First-principles data

At the Stillinger-Weber (force field) level, Cd3Se2S (space group Cc) shows a volume of 26.7 Å³ per atom.

According to vdW-DF-cx, a film, in (110) orientation, of BeOs2Si (around 8 Å in thickness, indices relative to the ordered structure's axes) has a density of states within about 0.2 eV of the Fermi level of 0.727 states/eV per atom.

According to DFT-PBEsol, Ru2GeSi(001) surface (space group P21) (4.8 Å thick film) has a surface energy of 2.31 J/m².

At the RPBE level, NiCu5(100) surface (space group C2/m) (18.4 Å thick film) (remark: doubtful: it includes the strain energy of another functional's geometry) shows a surface energy of 1.09 J/m².

At the DFT-PBE level, LiBeAs (space group P4/nmm) shows a lattice constant a of 3.748 Å, a lattice constant c of 6.199 Å, a density of 3.466 g/cm³, a mean distance to the nearest neighbour of 2.444 Å and a shortest distance between two atoms of 2.334 Å. Measurements on it find a = 3.749, c = 6.219 Å (X-ray diffraction) and a density of 3.41 g/cm³ (ZrSiS type, single crystal).

According to PBEsol+D3(BJ), SnSiO4(100) surface (space group Pmn21) (7.4 Å thick film) has an ionization energy of 6.49 eV.

According to PET-MAD-S 1.6 (machine-learned potential), ZrSnGeSi3N8 (space group R3m) has an elastic constant C44 of 130.9 GPa, a highest zone-centre vibration of the computed cell of 914.0 cm⁻¹, an energy of mixing from Sn2GeSi3N8 and Zr2GeSi3N8 in the R3m structure of 6.546 meV/atom, a Poisson's ratio (Hill average) of 0.249, a longitudinal speed of sound in a polycrystal of 8.681 km/s and a transverse speed of sound in a polycrystal of 5.015 km/s.

According to DFT-PBEsol, Fe2CoNi (space group P4/mmm) has an elastic constant C13 of 178.4 GPa, an elastic constant C33 of 259.1 GPa, an elastic constant C44 of 141.2 GPa and a largest spin moment on one atom of 2.465 μB.

At the DFT-PBE level, Ta2MoCo9(0001) surface (space group R-3m) (18.4 Å thick film) shows a work function of 4.70 eV.

At the DFT-PBEsol level, gold on the mercury site (Au_Hg) in HgIn2Se4 (space group I-4) (1 of 5 replaced) shows a lattice constant a of 5.805 Å, a lattice constant c of 11.54 Å, a mean distance from the doped site to its 4 nearest neighbours of 2.578 Å and a change in volume per atom of -1.279 %.

According to PBE0@PBE, wurtzite CdSe has a theoretical band gap of 2.18 eV. In the lab, it shows a band gap of 1.74 eV (300 K).

According to DFT-r2SCAN, half-Heusler TaFeSb(110) surface (space group F-43m) (4.2 Å thick film) has a mean distance to the nearest neighbour of 2.374 Å, a distance between the film's outermost nuclei of 2.613 Å and a shortest distance between two atoms of 2.257 Å.